Calculated properties

| Crystal | Space group | experimental value | Functional | Shear modulus of elasticity [GPa] | Elastic modulus (E) [GPa] | Poisson's ratio ν | Crystal density [g/cm^3] | Incompressibility K [GPa] | Elastic anisotropy (universal index) |
|---|---|---|---|---|---|---|---|---|---|
| Rh₂NiGa | P4/mmm | - | DFT (r2SCAN) | 94.8 | 249 | 0.31 | 10.7 | 219 | 0.49 |
| Ba₂LaPd₉ | R3̄m | - | DFT (r2SCAN) | 31.8 | 86.5 | 0.36 | 9.52 | 102 | 0.36 |
| Ag₃Sn | Cmcm | Ag3Sn (Pmmn): Young's modulus 75 GPa (nanoindentation), density 9.83 g/cm³ (aged filings) | DFT (r2SCAN) | 26.7 | 72.8 | 0.36 | 9.75 | 89.0 | 0.06 |
| SrMg₂Pt₂ | I4/mmm | - | DFT (r2SCAN) | 31.0 | 81.9 | 0.32 | 8.10 | 75.4 | 0.11 |
| Ta₂Nb₃Ru | Cmmm | - | DFT (r2SCAN) | 79.4 | 212 | 0.33 | 12 | 210 | 0.06 |
| Hf₄CN | I4₁md | - | DFT (r2SCAN) | 106 | 268 | 0.27 | 12.9 | 194 | 1.0 |
| Sr₂TaO₃N | Immm | - | DFT (r2SCAN) | 86.2 | 217 | 0.26 | 6.76 | 147 | 0.32 |
| (C4H10O2N)Cl·H2O | P1 | - | r2SCAN+rVV10 | 7.9 | 20.3 | 0.28 | 1.44 | 14.7 | 0.96 |